| Compound | Space group | System | Functional | Remark | Computed band gap [eV] | experimental value |
|---|---|---|---|---|---|---|
| Au₂Pb₅ | R3̄m | at p = 1 GPa | HISS+SOC | - | 0.00 | - |
| Al₄CuNi | P3m1 | - | SCAN | - | 0.00 | - |
| C₂₂H₁₂N₂O₂S | P1̄ | - | DSH | - | 2.32 | - |
| Ag₂GeNiSe₄ | I4̄ | (001)-layered antiferromagnetic order | DFT-HSE06 | doubtful | 1.02 | - |
| Ag2Te2S | C2/m | +3% uniaxial strain along [010] | DFT-HSE06 | - | 0.00 | - |
| AlAu₂Mn | Pmmm | - | HISS | - | 0.00 | - |
| Cu2HgGeS4 | C2 | - | DFT-r2SCAN | - | 0.41 | Cu2HgGeS4 (high-temperature orthorhombic, Pmn21): band gap = 1.6 eV |
| Zr4Pd4In2BiSb | I-4 | - | DFT-HSE06 | - | 0.66 | - |
| Cd₆S₅Se | R3m | - | rSCAN | - | 1.17 | - |
| Hf2Ti2S5Se3 | Pm | - | r²SCAN+D3(BJ) | - | 0.18 | - |
| B₇N₄P₃ | I4̄m2 | +2% [100] uniaxial strain | DFT-HSE06 | - | 1.47 | - |
| Cr₂Ta₃ | I4/mmm | +1.2% isotropic strain within the (001) plane | DFT-PBEsol | - | 0.00 | - |
| C₂₀H₁₄N₂ | P1̄ | at p = 2 GPa | DD-RSH-CAM | - | 3.60 | - |
| TiSn2S6 | P-31m | - | DFT-HSE06 | - | 0.99 | - |
| Ba2Cu2PBiO | Cm | - | DFT (LDA) | - | 0.00 | - |
| InNbPt | P6̄2m | in the ZrPtIn lattice | DFT (LDA) | - | 0.00 | - |
| MoGaO4 | Cmmm | - | PBEsol+DMFT | - | 0.00 | - |
| ordered AuAl₀.₂₅Ga₀.₇₅O₂ | P1 | - | DFT-HSE06 | - | 1.05 | - |
| ordered PbS₀.₄Se₀.₂Te₀.₄ | I4mm | at p = 4 GPa | DFT-HSE06 | - | 0.35 | - |
| LiNaS₂Zn | I4̄m2 | - | DFT-PBEsol | - | 2.01 | LiNaS2Zn (alloy, P-3m1): band gap = 3.41 eV (UV-Vis transmission) |
| CoPd₄RuSi₃ | Amm2 | - | DFT-PBEsol | - | 0.00 | - |
| InBi | P4/nmm | +1.6% biaxial strain in the (110) plane | HSE12 | - | 0.00 | - |
| Bi₂Ge₃Te₆ | R3m | at p = 6 GPa | DFT-HSE06 | - | 0.00 | Bi2Ge3Te6 (R-3m) at ambient pressure: band gap = 0.24 eV (0 K) |
| ordered In₀.₂₅Ga₀.₇₅P₀.₂₅Sb₀.₇₅ | Amm2 | +3% isotropic strain within the (100) plane | WC | - | 0.00 | - |
| C₁₂O₁₂Ru₄S₄ | I4̄3m | at p = 4.5 GPa | DD-r²SCANH | - | 4.39 | - |
| Pb₄PtS₂Se₃ | R3m | - | DFT-PBEsol | - | 0.00 | - |
| CsGeSbCl6 | P312 | on the lattice of CsGeSbBr6 | GW (G₀W₀@r²SCAN) | - | 4.75 | - |
| HfTa2W8 | C2/m | - | DFT-HSE06 | - | 0.00 | - |
| Ag2GeS2Te | Cmc21 | on the lattice of Ag2SnS2Te | DFT-HSE06 | - | 1.34 | - |
| Ca3Cu3Ga6Sn2Si | C2 | - | DFT-r2SCAN | - | 0.00 | - |
| ordered Zr₀.₅Ti₀.₅SnS₄ | C2/m | - | TM | - | 0.37 | - |
| famatinite-type Cu₃SbSe₄ | - | -2.25% isotropic strain within the (110) plane | DFT-PBEsol | - | 0.00 | unstrained Cu3SbSe4 (I-42m): band gap = 0.31 eV (298 K) |